DFT results

Task: estimate the r2SCAN meta-GGA result for the (010) surface plane of ordered W0.5Mo0.5 (No. 65) (6.7 Å film).
Answer: vacuum work function 4.84 eV

Q: What does BLYP give for the (001) surface plane of beta-BFe (6.0 Å film)?
A: The vacuum work function is 4.16 eV.
Measurements on BFe (Pnma) find a work function of 3.6 eV.

Q: What does r2SCAN+rVV10 give for the (010) surface of Hf2VCN2 (Imm2) (8.9 Å film) (remark: not the ground state; doubtful)?
A: The vacuum work function is 2.91 eV.

Q: What does DFT-LDA give for a nanosheet of GaSSeTl (No. 156) (4 layers) (remark: doubtful)?
A: The vacuum work function is 4.52 eV.

Task: estimate the r2SCAN meta-GGA result for the (001) surface plane of rock-salt CTi (No. 225) (4.3 Å film).
Answer: vacuum work function 3.75 eV
When it is measured, the work function is 3.8 eV ((001) face, experiment quoted from Oshima et al.).

Q: What does DFT (PBE) give for the (100) surface plane of Cl2Fe (No. 136) (5.9 Å film) (remark: not the ground state)?
A: The vacuum work function is 5.54 eV.

Task: estimate the DFT (PBEsol) result for the (001) surface plane of NiPdSi2 (No. 11) (11.7 Å film).
Answer: vacuum work function 4.61 eV

Q: What does DFT (PBE) give for the (110) surface of MnFe (P4/mmm) (5.1 Å film) (remark: doubtful)?
A: The vacuum work function is 4.80 eV.

Q: What does r2SCAN meta-GGA give for a (001) slab of B4Co2Mo (about 12 Å thick)?
A: The vacuum work function is 5.06 eV.

Q: What does DFT-LDA give for the (11-20) surface plane of FeNiSi4 (No. 166) (7.6 Å film) (remark: doubtful)?
A: The vacuum work function is 4.99 eV.

Task: estimate the DFT (PBEsol) result for the (001) surface plane of NTi (12.6 Å film).
Answer: vacuum work function 2.95 eV
In experiments on NTi (Fm-3m), the work function is 3.74 eV.

Task: estimate the DFT (PBE) result for the (100) surface plane of PtZnZr4 (No. 12) (21.4 Å film).
Answer: vacuum work function 3.12 eV

Task: estimate the r2SCAN meta-GGA result for a sheet of TiPtS3Te (remark: doubtful).
Answer: vacuum work function 4.45 eV

Q: What does DFT (PBEsol) give for the (11-20) surface plane of NiPd (No. 187) (9.3 Å film)?
A: The vacuum work function is 4.75 eV.

Q: What does DFT (PBE) give for a (100) slab of CaN2 (about 9 Å thick)?
A: The vacuum work function is 2.60 eV.

Task: estimate the DFT (PBE) result for the (010) surface plane of Mo2Ti (No. 69) (6.9 Å film).
Answer: vacuum work function 4.63 eV

Q: What does DFT (PBE) give for a nanosheet of C2CoN2S2 (No. 12) (1 layer)?
A: The vacuum work function is 4.71 eV.

Task: estimate the DFT (PBE) result for the (11-20) surface plane of δ-NW (4.3 Å film).
Answer: vacuum work function 4.40 eV
In the lab, NW (phase not stated) shows a work function of 5 eV.

Q: What does r2SCAN+SOC give for the (010) surface plane of NbW (No. 65) (13.5 Å film)?
A: The vacuum work function is 4.66 eV.

Task: estimate the DFT (PBE) result for a sheet of Y2C2IBr.
Answer: vacuum work function 4.44 eV

Q: What does DFT (PBE) give for a (110) slab of Al2NiRu (about 10 Å thick, with Ti for the outermost Al)?
A: The vacuum work function is 4.70 eV.

Q: What does vdW-DF-C09 give for the (0001) surface plane of Cu2P2Zr (No. 164) (12.2 Å film)?
A: The vacuum work function is 4.71 eV.

Task: estimate the DFT-LDA result for the (010) surface of IrAl3 (C2/m) (7.3 Å film).
Answer: vacuum work function 4.33 eV

Task: estimate the DFT (PBEsol) result for a (111) film of Co (about 10 Å thick, with Pd for the outermost Co).
Answer: vacuum work function 5.11 eV